When half-Heusler NiSbSc (F4̄3m, No. 216) is calculated with CHGNet 0.3.0 (machine-learned potential), the isotropic aggregate VP is 3.623 km s⁻¹, the transverse sound velocity vt of the polycrystalline aggregate is 1.071 km s⁻¹ and the Debye characteristic temperature from elastic data is 135.7 K. When tetragonal Nb₂S₅ (I4/mmm, No. 139) is calculated with PW91, the N(E) within ~0.2 eV of EF is 0.462 states/eV per atom. When trigonal Cd₄MgS₆Zn (P3m1, No. 156) is calculated with PET-MAD-S 1.6 (machine-learned potential), the minimum optical phonon frequency ω_min at the Γ point (imaginary modes negative) is 26.89 cm⁻¹. We ran PBEsol on monoclinic MoN₄W₂Zr (P2/m, No. 10) (-1% (001) biaxial strain) and found that its N(E) within ~0.2 eV of EF is 0.403 states/eV per atom, its strain energy is 4.873 meV/atom and its mean in-plane stress (negative in compression) is -7.468 GPa. We ran PBE on tetragonal In₂Ni₉Y (P4/mbm, No. 127) and found that its cell parameter a is 8.220 Å and its unit cell dimension c is 4.836 Å. Experiment gives it a = 8.216, c = 4.827 Å (superstructure to Ce(Mn0.55Ni0.45)11 type). When cubic ILi (Fm3̄m, No. 225) (external pressure of 3 GPa) is calculated with GW (G0W0 from PBE), the calculated minimum direct band gap is 6.409 eV. Experiment gives ILi (NaCl structure, Fm-3m) at ambient pressure a band gap of 6.1 eV. We ran PET-OMat-S (machine-learned potential) on cubic GeHfNi (F4̄3m, No. 216) (fixed HfNiSn cell) and found that its isotropic aggregate VP is 4.225 km s⁻¹, its transverse sound velocity vt of the polycrystalline aggregate is 2.603 km s⁻¹ and its Debye characteristic temperature from elastic data is 320.8 K. When tetragonal ZrOS (P4/nmm) (-3.6% biaxial strain in the (110) plane, other dimensions held) is calculated with r2SCAN, the CBM effective mass is 0.39 mₑ. We ran non-SCC DFTB (tight binding) on alpha-quartz O₂Si (+2% uniaxial deformation along [0001]) and found that its strain energy is 1.064 meV/atom and its longitudinal stress in uniaxial tension (+) or compression (−) is 1.364 GPa. When trigonal N₃NbTaV (P3m1, No. 156) is calculated with r2SCAN, the N(E) within ~0.4 eV of EF is 0.116 states/eV per atom. When CsInS3 (P21/c) is calculated with WC (remark: doubtful: it includes the strain energy of another functional's geometry), the formation energy from the elements is -0.8 eV per atom. We ran MACE-MPA-0 (machine-learned potential) on In6Sn (C2/m) (+1.5% biaxial strain in the (001) plane) (remark: doubtful: it relaxed to a cell whose proportions differ from the given one's by over 8%) and found that its V/N is 28 Å³ per atom. We ran PBEsol on 4H-SiC (P63mc) (+2.4% uniaxial strain along [1-100]) and found that its V/N is 11 Å³ per atom. Experiment gives unstrained SiC (51-layer polytype, R3m) a volume of 10.34 Å³/atom (diffraction). When cubic O₃W (Pm3̄m, No. 221) (-0.5% (001) biaxial strain) is calculated with PET-OMAD-S (machine-learned potential), the V/N is 14 Å³ per atom. When unstrained O3W (P21/c) is measured, the volume is 13.24 Å³/atom (diffraction). We ran PBE on rhombohedral FeLuNiO₄ (R3m, No. 160) (-3% (0001) biaxial strain, out-of-plane dimension fixed) and found that its N(E) within ~0.2 eV of EF is 0.567 states/eV per atom, its spin polarization P close to the Fermi level is -76.28 %, its largest local spin magnetic moment μ_spin is 2.569 Bohr magnetons, its strain energy is 24.43 meV/atom and its mean in-plane stress (negative in compression) is -11.88 GPa. When rhombohedral Na₂NbO₆Ta (R3, No. 146) (+2.25% shear deformation between [11̄00] and [0001]) is calculated with PBE0@PBE (remark: doubtful: the k-points may have missed a band edge, or a crossing of bands), the calculated band-gap energy is 7.0 eV. We ran MACE-MPA-0 (machine-learned potential) on tetragonal Al₂GaInN₄ (I4̄2m, No. 121) (+6.75% shear deformation between [100] and [001]) and found that its strain energy is 24.37 meV/atom and its shear stress τ is 9.414 GPa. We ran MACE-MPA-0 (machine-learned potential) on Sr2NbSnO6 (P4/mmm) (remark: without LO-TO splitting) and found that its ω_max(Γ) is 607 cm⁻¹. We ran PBEsol on hexagonal BaBiNa (P6̄2m, No. 189) (+2.25% (0001) biaxial strain) and found that its cell parameter a is 8.752 Å, its unit cell dimension c is 5.032 Å, its crystal density is 5.511 g/cm^3, its average nearest-neighbour interatomic distance is 3.424 Å, its d_min(Bi–first shell) is 3.288 Å and its maximum distance from Bi to its first-shell neighbors is 3.643 Å. As measured, unstrained BaBiNa (P-62m) has a = 8.591, c = 5.091 Å (diffraction). When TiNbRu4IrAl3 (Amm2) is calculated with SCAN, the calculated band-gap energy is 0.0 eV. When an isolated sheet of ordered MoSe₀.₅S₁.₅ is calculated with PBEsol, the formation energy from the elements is -0.9 eV per atom. When orthorhombic Al₂GaSb₃ (Imm2, No. 44) is calculated with r2SCAN+rVV10, the hole effective mass (harmonic mean over directions) is 0.159 mₑ. When rhombohedral AsBi₂Cl₂Cu₂N (R3m, No. 160) (external pressure of 1.5 GPa) is calculated with rev-vdW-DF2, the N(E) within ~0.2 eV of EF is 0.539 states/eV per atom. We ran r2SCAN on tetragonal AlIn₂Sb₃ (I4̄m2, No. 119) and found that its V/N is 33 Å³ per atom. When 1T-HfS2 (P-3m1) is calculated with PET-OMat-S+D3(BJ) (machine-learned potential), the V/N is 21 Å³ per atom. We ran r2SCAN on rhombohedral ordered Hf₀.₆Zr₀.₄N (R3̄m, No. 166) (+1% uniaxial deformation along [11̄00]) and found that its N(E) within ~0.2 eV of EF is 0.319 states/eV per atom, its strain energy is 1.225 meV/atom and its longitudinal stress in uniaxial tension (+) or compression (−) is 3.555 GPa. When hexagonal Ge₃Sc₅ (P6₃/mcm, No. 193) is calculated with PBE, the cell parameter a is 7.971 Å, the unit cell dimension c is 5.904 Å, the crystal density is 4.526 g/cm^3 and the average nearest-neighbour interatomic distance is 2.771 Å. In experiments on it, a = 7.939, c = 5.883 Å (Mn5Si3 type, x-ray diffraction). When monoclinic MoSe₆Ti₂ (C2/m, No. 12) is calculated with PET-OMat-S (machine-learned potential) (remark: doubtful: it includes the strain energy of another functional's geometry), the formation energy from the elements is -0.9 eV per atom. We ran PBEsol on tetragonal CaMn₂O₆Sr (P4/mmm, No. 123) (remark: not the ground state; doubtful) and found that its N(E) within ~0.2 eV of EF is 0.255 states/eV per atom and its spin polarization P close to the Fermi level is 97.88 %. When hexagonal CaPd₅ (P6/mmm, No. 191) (+1.6% (0001) biaxial strain, out-of-plane dimension fixed) is calculated with PBEsol, the minimum optical phonon frequency ω_min at the Γ point (imaginary modes negative) is 57.61 cm⁻¹. We ran PBE on rhombohedral Br₃InMn (R3m, No. 160) (remark: not the ground state; doubtful) and found that its hole effective mass (harmonic mean over directions) is 0.439 mₑ. We ran PET-OMat-S (machine-learned potential) on K3RbNa4Se4 (P-43m) and found that its isotropic shear modulus μ (Hill approximation) is 3.00 GPa, its E_Hill is 8.56 GPa, its second-order elastic constant C11 is 35.16 GPa, its second-order elastic constant C12 is 11.71 GPa and its second-order elastic constant C44 is 0.59 GPa.